Computed values

When Ni4CaP3 (P4/mmm, No. 123) is calculated with r²SCAN, the average volume per atom is 13.2 Å3/atom.

When SiB3 (Imma, No. 74) is calculated with r²SCAN, the average volume per atom is 10.2 Å3/atom.

We ran r²SCAN on Sc4C2S (Cmcm) and found that its average volume per atom is 15.5 Å3/atom.

We ran r2SCAN+rVV10 on LiSO3F (C2/m, No. 12) and found that its average volume per atom is 12.2 Å3/atom. As measured, it has a volume of 13.50 Å³/atom (diffraction).

We ran r2SCAN+rVV10 on TcTa2 (I4/mmm, No. 139) and found that its average volume per atom is 16.5 Å3/atom.

We ran r2SCAN+rVV10 on Sc4BiTe3 (P-3m1, No. 164) and found that its average volume per atom is 25.6 Å3/atom.

We ran r2SCAN+rVV10 on Y4C5 (Pbam) and found that its average volume per atom is 16.0 Å3/atom.

We ran r²SCAN on Zn2PtHf (Cmcm, No. 63) and found that its average volume per atom is 16.2 Å3/atom.

We ran r²SCAN on Ni6Ca2P5 (I4/mmm, No. 139) and found that its average volume per atom is 13.5 Å3/atom.

We ran r²SCAN on Hf4CN2 (C2/m, No. 12) and found that its average volume per atom is 13.6 Å3/atom.

When Hf6ScN8 (Fm-3m, No. 225) is calculated with r²SCAN, the average volume per atom is 12.0 Å3/atom.

When Zn4Cu2Sc (I4/mmm, No. 139) is calculated with r²SCAN, the average volume per atom is 14.2 Å3/atom.

We ran r²SCAN on cubic SrTiO3 (Pm-3m) and found that its average volume per atom is 11.9 Å3/atom. Experiment gives it a volume of 11.85 Å³/atom (diffraction).

We ran r²SCAN on MgZn3Se4 (I-42m) and found that its average volume per atom is 23.6 Å3/atom.

We ran r²SCAN on Mn5B3 (I4/mcm, No. 140) and found that its average volume per atom is 9.1 Å3/atom.

We ran r²SCAN on BiNaF4 (P4/mmm, No. 123) and found that its average volume per atom is 14.2 Å3/atom.

We ran r2SCAN+rVV10 on rhombohedral Sb and found that its average volume per atom is 30.7 Å3/atom. As measured, it has a volume of 29.99 Å³/atom (78 K, diffraction).

We ran r²SCAN on AlTi3C4 (Pm-3m, No. 221) and found that its average volume per atom is 10.0 Å3/atom.

When W3TiN4 (Pm-3m, No. 221) is calculated with r²SCAN, the average volume per atom is 10.0 Å3/atom.

We ran r²SCAN on Zr3N (R-3c, No. 167) and found that its average volume per atom is 18.2 Å3/atom.

When InNi2La4B6 (R-3m, No. 166) is calculated with r²SCAN, the average volume per atom is 15.9 Å3/atom.

When Zr4BN3 (Pm-3m, No. 221) is calculated with r²SCAN, the average volume per atom is 12.6 Å3/atom.

We ran r2SCAN+rVV10 on TiTe3 (P21/m, No. 11) and found that its average volume per atom is 27.4 Å3/atom.

We ran r²SCAN on CdLa2O4 (Pnma, No. 62) and found that its average volume per atom is 18.4 Å3/atom.